Calculations on CaCo2SiP [I4mm] with r2SCAN+rVV10 yield a cell volume per atom of 14.0 Å³/atom.
With r2SCAN, we obtain for a Ti_Sc center in Fr2RbScF6 [No. 225] (1 of 4 replaced) a cell spin magnetic moment of 0.998 μ_B and a maximum local spin moment of 0.905 μ_B.
Calculations on the (110) Zn2ZrGe2 surface [No. 63] (d_slab = 11.2 Å) with BLYP (remark: doubtful: it includes the strain energy of another functional's geometry) yield a γ_surf of 0.58 J m-2.
With PBEsol, we obtain for a Cr_Y⁰ center in Y2Cr2CSi2 [No. 12] (28-atom simulation cell) a density of electronic states g(E) within roughly 0.4 eV on either side of the Fermi level of 0.577 states/eV per atom, a spin polarization ratio near the Fermi energy of 13.18 %, a cell spin magnetic moment of 3.103 μ_B and a maximum local spin moment of 2.568 μ_B.
With r2SCAN, we obtain for YbPb [P4/mmm] (remark: doubtful) a density of electronic states g(E) within roughly 0.4 eV on either side of the Fermi level of 3.713 states/eV per atom.
With LDA, we obtain for Cu substituting for Pd in Pd2Sn4Sb [R-3m] (1 in 8) (remark: doubtful: it includes the strain energy of another functional's geometry) a substitution energy of 1.16 eV.
In experiments on bulk Cd0.5Zn0.5Se (alloy, F-43m), the band gap is 2.1 eV (experimental value quoted from Adachi's 2009 compilation). With optPBE-vdW, we obtain for the (100) ordered Cd0.5Zn0.5Se surface [No. 31] (d_slab = 6.2 Å) a calculated electronic band gap of 1.73 eV.
Calculations on a Tl_Rb center (site 2 of 2) in ordered Cs0.2Rb0.8I [No. 166] (1 of 12 replaced) with PET-OMat-S+D3(BJ) (machine-learned potential) yield a substitution energy of 1.79 eV.
Calculations on Nb3W [No. 166] with HSE03 yield a density of electronic states g(E) within roughly 0.4 eV on either side of the Fermi level of 1.001 states/eV per atom.
Calculations on the (100) Cu2NiO3 surface [No. 59] (d_slab = 5.9 Å) with PBEsol (remark: not the ground state; doubtful) yield a γ_surf of 0.80 J m-2.
With r2SCAN, we obtain for the (100) D022 niobium trialuminide surface [No. 139] (d_slab = 9.6 Å) a work function Φ of 4.39 eV.
Calculations on the (001) surface of TaNb5Mo6 [Immm] (13.5 Å film) with HSE06 (remark: doubtful: it includes the strain energy of another functional's geometry) yield a γ_surf of 2.90 J m-2.
With HSE06, we obtain for MgCd2O3 [No. 36] a calculated minimum direct energy gap of 2.259 eV.
Calculations on SrSnZnSb2 [No. 36] with HSE06 (remark: doubtful: it includes the strain energy of another functional's geometry) yield an E_form of -0.46 eV per atom.
With BEEF-vdW, we obtain for IrCoAl2 [No. 123] a cell volume per atom of 12.9 Å³/atom.
Calculations on a V_O⁰ center (site 2 of 3) in SrIrZnO5 [No. 15] (32-atom supercell, referenced to the pure elements) with PBEsol (remark: doubtful: the cells may be in different spin or electronic states, so their differences needn't come from the stated change) yield a formation energy of 2.42 eV.
With r2SCAN+SOC, we obtain for the (010) surface of Cs2PdS2 [Immm] (11.0 Å film) an E_vac − E_VBM of 3.82 eV.
With r2SCAN, we obtain for the (110) Ba3Mg2Zn surface [No. 123] (d_slab = 11.6 Å) a γ_surf of 0.44 J m-2.
Calculations on a (100) film of TaRu2Ge (about 8 Å thick (on the ordered crystal's own axes), with Fe for the outermost Ru) with PBEsol yield a work function Φ of 4.41 eV.
With PBEsol, we obtain for the (001) surface of MgAgCu [P4/nmm] (10.0 Å film) a work function Φ of 4.22 eV.
Calculations on Rb2NaIrBr6 [No. 12] with HSE06 yield a calculated electronic band gap of 3.19 eV.
Calculations on the (110) CoPtZn2 surface [No. 225] (d_slab = 4.2 Å) with LDA+SOC yield a magnetic moment of 0.29 μB/atom.
Calculations on a V_Ga⁰ center (site 1 of 2) in NaAgGa2S4 [No. 82] (32-atom simulation cell) with PBEsol+D3 yield a cell spin magnetic moment of 3 μ_B and a maximum local spin moment of 0.432 μ_B.
With PBEsol, we obtain for a (110)-oriented slab of HfZrCSi (~12 Å thick, indexed on the ordered crystal's axes) a density of electronic states g(E) within roughly 0.2 eV on either side of the Fermi level of 0.231 states/eV per atom.